Zr₂Ti₄NbN₇ (space group R3̄m, no. 166) by PBEsol -> bulk elastic modulus 291 GPa
HfZrS₃Se (space group C2/m, no. 12), nanosheet, 5 monolayers by r²SCAN+D3(BJ) -> E_vac − E_CBM 5.3 eV
ZnCr₂Te₄ (space group Fd3̄m, no. 227), neutral Zn_Cr, cell size N_atoms = 28 by PBEsol -> electronic density of states near the Fermi level (within about 0.4 eV) 0.284 states/eV per atom, spin polarization near the Fermi level 45.07 %, net spin magnetisation per cell 20.27 Bohr magnetons, highest spin moment of any atom 3.010 Bohr magnetons
In₂BiSbO₈ (space group Immm, no. 71) by rSCAN (remark: doubtful: it includes the strain energy of another functional's geometry) -> E_f -1.6 eV/atom
SnGe₂ (space group I4₁/amd, no. 141) by r2SCAN -> calculated band gap 0.0 eV
ZrIr2Si (space group Cmcm), (001) surface, 13.8 Å film by r²SCAN+SOC -> vacuum work function 4.5 eV
Ca₄La (space group R3̄m, no. 166), (112̄0) surface plane, 5.7 Å slab by r²SCAN+SOC -> vacuum work function 2.8 eV
BeZn₃Se₄ (space group I4̄2m, no. 121), (1 0 0) surface plane, 13.8 Å slab by PBEsol -> ionization energy 6.0 eV
Cr2NiB2 (space group Immm), (010) surface, 10.8 Å film by HSE06 -> electronic density of states near the Fermi level (within about 0.2 eV) 0.380 states/eV per atom
LaCoBN (space group P4/nmm, no. 129), (1 0 0) surface plane, 9.2 Å slab by TASK -> vacuum work function 2.4 eV
johachidolite (CaAlB₃O₇), neutral V_B (site 1 of 2), relative to the pure elements, supercell of 48 atoms by r2SCAN -> defect formation energy 11.4 eV
Cu2SnS3 (space group Fdd2), (010) surface, 11.4 Å film by r2SCAN -> ionization energy 5.0 eV; vs experiment: Cu2SnS3 (Cc): ionisation energy 5.18 eV (powder, photoemission yield spectroscopy)
AgCu₄Al₂ (space group I4/mmm, no. 139) by r²SCAN+D3(BJ)-ATM -> electronic density of states near the Fermi level (within about 0.2 eV) 0.241 states/eV per atom
Mg₃Lu₃Ir₂Au (space group P6̄2m, no. 189) by PBEsol -> mean atomic volume 20 Å³/atom
B20 NiSi (space group P213) by LDA -> electronic density of states near the Fermi level (within about 0.4 eV) 0.356 states/eV per atom
SrRh₂SiAs (space group I4mm, no. 107) by PBEsol -> mean atomic volume 18 Å³/atom
Ca₈BiSb₅ (space group I4̄, no. 82), neutral Bi_Ca (site 2 of 2), cell size N_atoms = 28 by LDA -> electronic density of states near the Fermi level (within about 0.4 eV) 0.556 states/eV per atom
Ti₄Zn (space group I4/mmm, no. 139), Nb_Ti (next to 12 Ti), substitution level 1/20 by HSE06 -> electronic density of states near the Fermi level (within about 0.4 eV) 0.790 states/eV per atom
Mg₆LaCu₂ (space group P4/mmm, no. 123), Mn_Cu, doped with 12.5% manganese by r²SCAN+rVV10 (remark: doubtful: the k-mesh, or the interpolation on it, may be too coarse) -> electronic density of states near the Fermi level (within about 0.4 eV) 0.514 states/eV per atom, spin polarization near the Fermi level -1.85 %
Sr₂PoS (space group P4/mmm, no. 123) by HSE06 -> calculated band gap 2.6 eV
TaV₂Ru (space group F4̄3m, no. 216), neutral Vac_V (next to 4 Ru and 4 V), cell size N_atoms = 32 by HISS -> electronic density of states near the Fermi level (within about 0.4 eV) 0.566 states/eV per atom
ordered Ta₀.₁₂₅Nb₀.₈₇₅ (space group I4/mmm, no. 139), neutral Nb_Ta, 32-atom cell, Ta-rich growth conditions by LDA (remark: doubtful: it includes the strain energy of another functional's geometry) -> defect formation energy 0.0 eV
La₈P₃NS₃ (space group R3̄m, no. 166), Se_S, substitution level 1/6 by PBEsol -> substitutional energy 0.5 eV
geikielite (MgTiO3) (space group R-3), Na substituting for Ti, 1 in 8 by SevenNet-l3i5 (machine-learned potential) -> substitutional energy 10.4 eV
In₇N₃P₃As (space group Cm, no. 8), C_P (site 1 of 3), substitution level 1/6 by HSE06 -> electronic density of states near the Fermi level (within about 0.4 eV) 0.101 states/eV per atom
Ca₂YAu₃ (space group Cmmm, no. 65) by HSE06 -> electronic density of states near the Fermi level (within about 0.2 eV) 0.538 states/eV per atom
MgCd₅Se₂Te₄ (space group P3m1, no. 156), neutral V_Se (site 1 of 2), relative to the pure elements, supercell of 36 atoms by PET-OMat-S (machine-learned potential) -> defect formation energy 2.8 eV
CaLa₂Zn₃ (space group P4/mmm, no. 123), Ag_Zn (next to 4 Ca and 4 La), substitution level 1/12 by r²SCAN+SOC -> electronic density of states near the Fermi level (within about 0.4 eV) 0.760 states/eV per atom
ordered InP₀.₅Sb₀.₅ (space group Amm2, no. 38), (1 1 0) surface plane, 6.4 Å slab by LDA (remark: doubtful: it includes the strain energy of another functional's geometry) -> surface energy σ 0.5 J m-2
Ta₂Pd₉Te (space group P4/mmm, no. 123) by HSE06 -> electronic density of states near the Fermi level (within about 0.4 eV) 0.273 states/eV per atom
CuIn2Sb2 (space group P21/c), (001) surface, 5.6 Å film by HSE06 -> calculated band gap 0.0 eV
GeTiO₄ (space group Pmmm, no. 47) by GW (G₀W₀@HSE06) -> calculated band gap 3.7 eV